GGA-PBEsol run on LiYPtPb (F-43m, No. 216) finished: lowest optical phonon frequency at Γ (imaginary shown as negative) = 105.0 cm⁻¹
r2SCAN+D4 run on BeZn3S4 (P-4m2, No. 115) finished: lowest optical phonon frequency at Γ (imaginary shown as negative) = 82.72 cm⁻¹, relative permittivity ε_r (electronic contribution, averaged over directions) = 5.327, isotropically averaged refractive index n(λ → ∞) = 2.308, birefringence (n_e − n_o) = 0.018
r2SCAN meta-GGA run on MgGa2S3Se (P1), on the lattice of CdGa2S3Se finished: lowest optical phonon frequency at Γ (imaginary shown as negative) = 98.41 cm⁻¹, relative permittivity ε_r (electronic contribution, averaged over directions) = 5.006, isotropically averaged refractive index n(λ → ∞) = 2.237
GGA-PBEsol run on kesterite copper zinc tin sulphide finished: lowest optical phonon frequency at Γ (imaginary shown as negative) = 76.89 cm⁻¹, directionally averaged lattice thermal conductivity κ_L at 300 K = 12.59 W/(m·K), lattice thermal conductivity perpendicular to the c axis at 300 K = 12.63 W/(m·K), κ_L along the c axis at 300 K = 12.51 W/(m·K), directionally averaged lattice thermal conductivity at 300 K without isotope scattering = 12.84 W/(m·K); vs lab value: thermal conductivity 5.1 W/(m K) (single crystal, 295 K, 3-omega method), thermal conductivity 4.72 W/(m K) (300 K)